First-principles data

crystal	space group	functional	estimated energy of the first Ce³⁺ 4f–5d absorption band [eV]
triclinic CaSi2O5	-	r2SCAN+U ΔSCF, scaled to measurement	3.90
scheelite-type BaWO4	I41/a	r2SCAN+U ΔSCF, scaled to measurement	3.90
B10 Ba4 Cl1 F2 Na1 O18	#14	r2SCAN+U ΔSCF, scaled to measurement	4.15
Ba1 Ga1 Na1 S3	#62	PBEsol ΔSCF, scaled to measurement	3.21
K1 Lu1 Mg1 Se3	#63	r2SCAN+U ΔSCF, scaled to measurement	2.60
Br1 Se1 Y1	#59	PBEsol ΔSCF, scaled to measurement	3.20
BaCaCl4	P2/c	r2SCAN+U ΔSCF, scaled to measurement	3.72
O9 Sc4 Sr3	#146	r2SCAN+U ΔSCF, scaled to measurement	2.44